Calculated properties

Pb4S2SeTe [Cmmm], -2% uniaxial strain along [010] by PET-OMat-S (machine-learned potential) -> energy relative to the unstrained cell 4.484 meV/atom, uniaxial stress, positive in tension -2.463 GPa
Ru2Cu5Al5 [R3], +1% biaxial strain in the (0001) plane by DFT-PBE -> lattice constant a 4.732 Å, lattice constant c 25.57 Å, density 6.578 g/cm³, mean distance to the nearest neighbour 2.539 Å, shortest distance from Ru to its first shell of neighbours 2.505 Å, longest distance from Ru to its first shell of neighbours 2.774 Å
Zr3HfO8 [#121] by DFT (r2SCAN) -> computed smallest direct gap 4.776 eV
SnCdO2 [#25] by SevenNet-l3i5+D3(BJ) (machine-learned potential) -> volume 15.8 Å³ per atom
M'-yttrium orthotantalate [#13], at 2.5 gigapascals by BLYP -> hole mass (harmonic mean over directions) 1.971 m_e
SrMnSi2 [I4/mmm] by DFT (LDA) -> net moment 0.48 μB per atom
GaIn3TeSe3 [#156], uniaxially strained by -1% along [0001] by HSE06@PBE -> computed smallest direct gap 0.860 eV
CsCl-type IrLu by DFT-PBEsol (remark: doubtful) -> density of states within about 0.2 eV of the Fermi level 0.202 states/eV per atom, mean Fermi velocity 2.369 10⁵ m/s
copper monoiodide (CuI), two-dimensional crystal by DFT-PBEsol -> lowest optical phonon at the zone centre (negative if imaginary) 31.79 cm⁻¹
InAlB2N4 [Pm] by DFT (r2SCAN) -> volume 10.3 Å³ per atom
Ti2ZrPb3O9 [#35] by MACE-MPA-0 (machine-learned potential) -> shear modulus (Hill average) 33.13 GPa, Young's modulus (Hill average) 85.49 GPa
Co3Ti3Ge2Si [#189] by MS2 -> computed band gap 0.00 eV
AlZr6SiC4 [#187] by PET-MAD-S 1.6 (machine-learned potential) -> lowest optical phonon at the zone centre (negative if imaginary) 57.11 cm⁻¹
TiSi2C2Sn [#156] by MACE-MPA-0 (machine-learned potential) -> volume 15.5 Å³ per atom
Sr2LiRbCl6 [#123], at 3 gigapascals by RPBE -> volume 33.8 Å³ per atom
RbMoIn2F6 [Fm-3m] by DFT-PBE -> largest spin moment on one atom 1.661 μB
NiCoW8Si2 [#89], (001) in-plane biaxial strain of -4.5%, no out-of-plane cell relaxation by DFT-PBEsol -> density of states within about 0.4 eV of the Fermi level 0.515 states/eV per atom, energy relative to the unstrained cell 150.9 meV/atom, mean in-plane stress, positive in tension -42.25 GPa
gold (Au), -1.5% (001) biaxial strain by DFT (r2SCAN) -> computed band gap 0.00 eV [expt.: unstrained Au (Fm-3m): band gap 0 eV (a metal, no gap)]
AlBN2 [#160] by HSE06@PBE -> computed band gap 4.47 eV
HfNbTi2O8 [Pmmm], -1% biaxial strain in the (100) plane by DFT-PBE -> volume 11.5 Å³ per atom
VAlBa2O6 [#25] by DFT-PBE (remark: doubtful) -> mean electron mass 0.99 electron masses
Cs2CdPbBr6 [Fm-3m], -2% biaxial strain in the (001) plane by DFT-PBEsol -> volume 35.4 Å³ per atom
As8S9 [#166] by PBE+D3(BJ) -> energy of formation -0.17 eV per atom
Sc3Nb3Bi2 [Amm2], at 2 GPa by DFT-PBEsol -> computed band gap 0.00 eV